Calculated properties

We ran DFT (PBEsol) on Pb3Cd2S5 [C2/m] and found that its calculated energy gap is 0.70 eV.
We ran HSE06 hybrid DFT on a Cs2NH5(010) slab [Cm, #8] (thickness t = 4.4 Å) and found that its calculated energy gap is 3.21 eV.
When a CaAlAsO(11-20) slab [P6_3mc, #186] (thickness t = 5.8 Å) is calculated with sX-LDA, the calculated energy gap is 1.97 eV.
When an Y3Cu2(100) slab [Cmmm, #65] (thickness t = 4.4 Å) is calculated with optB88-vdW, the calculated energy gap is 0.00 eV.
When the (001) surface of LiCaSb [Pnma] (4.1 Å film) is calculated with HSE06 hybrid DFT, the calculated energy gap is 1.72 eV.
When a Sr3InAlSi2(010) slab [Imm2, #44] (thickness t = 11.9 Å) is calculated with DFT-LDA, the calculated energy gap is 0.00 eV.
When a CsHgFCl2(010) slab [P2_1/m, #11] (thickness t = 4.5 Å) is calculated with HSE06 hybrid DFT (remark: doubtful: the cells may differ in a second way, such as a distortion that only some of them made, so their differences needn't come from the stated change), the calculated energy gap is 4.95 eV.
When Sc2Rh6B [Fm-3m, #225] is calculated with DFT (PBEsol), the calculated energy gap is 0.00 eV.
We ran r2SCAN meta-GGA on a Nb2WTiC4(11-20) slab [R3m, #160] (thickness t = 6.2 Å) and found that its calculated energy gap is 0.00 eV.
When A15 V3Sn is calculated with OFR2, the calculated energy gap is 0.00 eV. When it is measured, the band gap is 0 eV (a metal, no gap).
When a VOF(001) slab [P4_12_12, #92] (thickness t = 12.1 Å) is calculated with HSE06 hybrid DFT, the calculated energy gap is 2.17 eV.
When the (001) surface of YCoAl2 [Cmcm] (3.5 Å film) is calculated with HSE06 hybrid DFT, the calculated energy gap is 0.00 eV.
We ran r2SCAN+SOC on an Au2AgIn(100) slab [I-4m2, #119] (thickness t = 8.2 Å) and found that its calculated energy gap is 0.00 eV.
We ran rVV10 on MgNb2Ir3 [P4/mmm, #123] and found that its calculated energy gap is 0.00 eV.
We ran HSE06 hybrid DFT on a BaPtNiAl5(100) slab [Imm2, #44] (thickness t = 6.2 Å) and found that its calculated energy gap is 0.00 eV.
We ran r2SCAN+rVV10 on BaMnIn3 [Pm-3m] and found that its calculated energy gap is 0.00 eV.
We ran HSE12s on Ti8V4Pd3Au [Cm] and found that its calculated energy gap is 0.00 eV.
When an IrNi(001) slab [I4_1/amd, #141] (thickness t = 9.3 Å) is calculated with r2SCAN meta-GGA, the calculated energy gap is 0.00 eV.
We ran HSE12 on a FeSeS(001) slab [P2_13, #198] (thickness t = 8.3 Å) and found that its calculated energy gap is 3.11 eV.
When a BeCN2(100) slab [I-4m2, #119] (thickness t = 8.9 Å) is calculated with DFT-LDA, the calculated energy gap is 3.90 eV.
When the (10-10) surface of wurtzite CdTe [P63mc] (11.9 Å film) is calculated with DFT (PBEsol), the calculated energy gap is 1.25 eV. When CdTe (P63mc) is measured, the band gap is 1.47 eV (film, UV-Vis absorption).
When CaZnCdTeO6 [R3] is calculated with HSE06 hybrid DFT, the calculated energy gap is 3.61 eV.
We ran DFT (PBEsol) on Sn2GeSi2C [Cm, #8] and found that its calculated energy gap is 0.00 eV.
When Zr2Ti3Ge4 [P2_1/c, #14] is calculated with HSEsol, the calculated energy gap is 0.00 eV.
We ran r2SCAN meta-GGA on a Sn3BiTe4(10-10) slab [R-3m, #166] (thickness t = 5.3 Å) and found that its calculated energy gap is 0.00 eV.
We ran DFT-LDA on AgGaSeSO8 [Cm] and found that its calculated energy gap is 1.71 eV.
We ran r2SCAN+rVV10 on a CaBiO2I(110) slab [Cmcm, #63] (thickness t = 15.7 Å) and found that its calculated energy gap is 3.41 eV.
When the (010) surface of Y3Sn7 [Cmmm] (13.1 Å film) is calculated with r2SCAN meta-GGA, the calculated energy gap is 0.00 eV.
We ran HSE06 hybrid DFT on CaPd4Ga6 [P-6m2] and found that its calculated energy gap is 0.00 eV.
We ran r2SCAN meta-GGA on a Hf2Mn3Fe(10-10) slab [P6_3/mmc, #194] (thickness t = 12.5 Å) and found that its calculated energy gap is 0.00 eV.
We ran HSE06 hybrid DFT on a BaZnSi(11-20) slab [P6_3/mmc, #194] (thickness t = 4.3 Å) and found that its calculated energy gap is 0.87 eV.
When a slab cut parallel to the (110) plane of TiRh8 (~11 Å slab cut parallel to {100} of the cubic parent structure, with Pt occupying the outermost Rh sites) is calculated with HISS, the calculated energy gap is 0.00 eV.